Computed values

- GaInTeS₂ in No. 36: HSE06, with r²SCAN's spin-orbit correction theoretical bandgap of the PV cell absorber 1.90 eV
- orthorhombic Nd₂S₃: HSE06, without spin-orbit coupling (remark: 4f levels left out) theoretical bandgap of the PV cell absorber 1.39 eV [measured: Nd2S3 (phase not stated): band gap = 2.65 eV]
- BiSbSe₃ in No. 62: HSE06, with r²SCAN's spin-orbit correction theoretical bandgap of the PV cell absorber 0.90 eV
- chalcopyrite MgSiAs₂: HSE06, with r²SCAN's spin-orbit correction theoretical bandgap of the PV cell absorber 1.77 eV [measured: band gap = 1.83 eV]
- SnGa₄Sb₂Se in No. 121: HSE06, with r²SCAN's spin-orbit correction theoretical bandgap of the PV cell absorber 0.56 eV
- Na₂GeS₃ in No. 14: HSE06, with r²SCAN's spin-orbit correction theoretical bandgap of the PV cell absorber 3.68 eV
- MoK₂S₄ in No. 62: HSE06, with r²SCAN's spin-orbit correction theoretical bandgap of the PV cell absorber 2.09 eV
- In₄GeS₄ in No. 205: HSE06, with r²SCAN's spin-orbit correction theoretical bandgap of the PV cell absorber 1.98 eV
- Bi₂Ba₅Te₂S₆ in No. 164: HSE06, with r²SCAN's spin-orbit correction theoretical bandgap of the PV cell absorber 0.39 eV
- wurtz-stannite CdLi₂SiS₄: HSE06, with r²SCAN's spin-orbit correction theoretical bandgap of the PV cell absorber 3.87 eV [measured: band gap = 3.76 eV]
- PbLiCl₃ in No. 63, light: lamp, lifetime: 1, gap: HSE06, bands: semilocal: HSE06, with r²SCAN's spin-orbit correction theoretical bandgap of the PV cell absorber 4.11 eV
- 3C-AlN: HSE06, without spin-orbit coupling theoretical bandgap of the PV cell absorber 4.56 eV [measured: band gap = 5.34 eV (zinc blende, indirect)]
- LaSb3Te6 in P21/m: HSE06, with r²SCAN's spin-orbit correction theoretical bandgap of the PV cell absorber 0.66 eV
- IrSbTe in P213: HSE06, with r²SCAN's spin-orbit correction theoretical bandgap of the PV cell absorber 1.20 eV
- MgGa2GeN4 in Pmn21, light: 520, lifetime: 1, gap: HSE06, bands: semilocal: HSE06, with r²SCAN's spin-orbit correction theoretical bandgap of the PV cell absorber 3.67 eV
- SnTi₂O₆ in No. 136, light: sun, lifetime: 1, gap: HSE06, bands: semilocal: HSE06, with r²SCAN's spin-orbit correction theoretical bandgap of the PV cell absorber 3.28 eV
- Cu2SiS3 in Cmc21: HSE06, without spin-orbit coupling theoretical bandgap of the PV cell absorber 2.38 eV [measured: Cu2SiS3 (Cc): band gap = 2.56 eV (powder)]
- GaEr₃S₆ in No. 36: HSE06, without spin-orbit coupling (remark: 4f levels left out) theoretical bandgap of the PV cell absorber 3.10 eV [measured: band gap = 3.08 eV (powder, optical absorption edge)]